HfTi3C2Si2 (Pm), neutral Si vacancy (10-fold site), 32-atom cell, from the pure elements | r2SCAN+SOC (remark: doubtful: it includes the strain energy of another functional's geometry) | E_f 0.9 eV
rhombohedral ClCsF6(11-20) slab (R-3m), d_slab = 11.4 Å | PET-MAD-S 1.6 (machine-learned potential) | surface energy per unit area 0.1 J/m^2
orthorhombic KNa2P(010) slab (Pmmn), d_slab = 6.4 Å | HSE12 | calculated VBM–CBM gap 1.1 eV
HfSiTa, thin film exposing the (001) face, slab thickness of about 7 Å, surface indexed in the ordered cell | HSE06 | calculated VBM–CBM gap 0.0 eV
monoclinic As3Ga2In3P2(010) slab (Cm), d_slab = 6.2 Å | PBEsol | calculated VBM–CBM gap 0.3 eV
hexagonal Al3IrTa2 (P6_3/mmc) | r2SCAN | E_f -0.7 eV atom⁻¹
tetragonal Cu2PdY3 (P4/mmm) | PBEsol | K_0 84 GPa
orthorhombic Cu3Ga8Pd2(010) slab (Cmmm), d_slab = 6.1 Å | r2SCAN+SOC | work function 4.5 eV
trigonal S7TaTeW3 (P3m1) | LDA | average DOS within approximately ±0.4 eV of the Fermi level 0.208 states/eV per atom
orthorhombic FePt3V2(010) slab (Cmmm), d_slab = 22.6 Å | r2SCAN (remark: not the ground state; doubtful) | total magnetic moment per atom 0.6 μB per atom
tetragonal MgSO4 (anhydrous magnesium sulfate) (I4_1/amd), (110) slab, d_slab = 7.0 Å | HSE06 | average nearest-neighbor distance 1.583 angstrom | slab thickness between the outermost nuclei 6.427 angstrom | shortest interatomic distance 1.465 angstrom
orthorhombic MnPRh(010) slab (Pnma), d_slab = 7.2 Å | PET-OMat-S (machine-learned potential) | surface energy per unit area 1.6 J/m^2
orthorhombic BaNaO6Ta2 (Cmmm), neutral sodium-on-tantalum antisite defect, supercell size: 30 atoms | r2SCAN | average displacement of first-nearest-neighbor atoms away from the defect site 0.152 angstrom | largest displacement of a host atom 0.403 angstrom
monoclinic O4SnZr(001) slab (C2/c), d_slab = 7.6 Å | HSE06 | calculated min. direct gap 4.167 eV
Na4NpO5 (I4/m), neutral O vacancy (6-fold site), 30-atom cell | HSE06 (remark: doubtful) | calculated max. energy gap near E_F 2.286 eV
cubic Co4Hf3Ir4Sc4Zr (P-43m) | PBEsol | average DOS within approximately ±0.4 eV of the Fermi level 0.748 states/eV per atom | ΔE_mix vs. F-43m ScHfIrCo and F-43m ScZrIrCo 0.230 meV atom⁻¹
CsRbSnBr6 (F-43m) | GW (G₀W₀@PBEsol) | calculated VBM–CBM gap 3.1 eV
triclinic BrS5Sn3Te2Zr (P1), middle dopant–dopant configuration | r2SCAN (remark: doubtful: the reference from which the result counts may be unsound) | E_int of the pair (< 0 for attraction) -0.294 eV
tetragonal GeSi7W4 (P4mm) | HSE06 | average DOS within approximately ±0.4 eV of the Fermi level 0.076 states/eV per atom
rhombohedral Al6Ge4PtY2 (R-3m), arsenic substituting for germanium (7-fold site), on 1 of 16 sublattice sites | r2SCAN | average DOS within approximately ±0.4 eV of the Fermi level 0.239 states/eV per atom
tetragonal Br4HK5 (I4/mmm), cesium substituting for potassium (next to 6 Br), on 1 of 15 sublattice sites | TASK | calculated max. energy gap near E_F 6.163 eV | calculated energy separation between the highest filled and lowest empty states 6.163 eV
Mg3BN3 (P4/mmm), Co substituting for B, 1 in 8 | PBEsol | calculated max. energy gap near E_F 0.813 eV | calculated energy separation between the highest filled and lowest empty states 0.000 eV
RbSbS2 (P-1) | HSE06 | length of lattice vector a 6.674 angstrom | lattice constant b 6.626 angstrom | c-axis lattice parameter 12.20 angstrom | ρ_calc 3.594 g/cc | average nearest-neighbor distance 2.640 angstrom | shortest interatomic distance 2.391 angstrom [lab value: a = 6.473, b = 6.473 Å (experimental cell quoted from the ICSD, on the paper's own axes)]
tetragonal CaMg14Zr (P4/mmm), neutral magnesium vacancy defect (site 2 of 5), 32-atom simulation cell, with respect to the elemental phases | PBEsol | E_f 0.9 eV
tetragonal GaScTa (P4/nmm), tin substituting for gallium, on 1 of 8 sublattice sites | HSE06 | average DOS within approximately ±0.4 eV of the Fermi level 0.386 states/eV per atom
hexagonal AlGaN2Ti4 (P-6m2) | LDA | average DOS within approximately ±0.4 eV of the Fermi level 0.440 states/eV per atom
tetragonal PtSrZn(100) slab (P4/nmm), d_slab = 8.7 Å | r2SCAN+SOC | surface energy per unit area 0.9 J/m^2
cubic MgS2(001) slab (Pa-3), d_slab = 6.1 Å | LAK (remark: doubtful: it includes the strain energy of another functional's geometry) | surface energy per unit area 0.4 J/m^2
rhombohedral FeMg2O6Ta (R3), manganese substituting for iron, on 1 of 4 sublattice sites | r2SCAN (remark: not the ground state) | length of lattice vector a 5.150 angstrom | c-axis lattice parameter 13.88 angstrom | average bond length at the dopant site (3 nearest neighbors) 1.957 angstrom | relative change in volume per atom -0.091 %
monoclinic NbOI3 (niobium(V) oxytriiodide) (C2), vanadium substituting for niobium, on 1 of 6 sublattice sites | PBEsol (remark: doubtful: it includes the strain energy of another functional's geometry) | substitutional energy 1.0 eV
ZrS2I2, Te substituting for S (site 2 of 2) in a sheet, 1 in 12 | PBEsol | electron affinity χ 4.6 eV
tetragonal CoCsK2O2 (I4/mmm), rubidium substituting for cesium, on 1 of 5 sublattice sites | HISS | calculated max. energy gap near E_F 3.000 eV | calculated energy separation between the highest filled and lowest empty states 3.000 eV | total spin magnetic moment of the cell 10 μ_B | max. atomic spin moment m_s 1.851 μ_B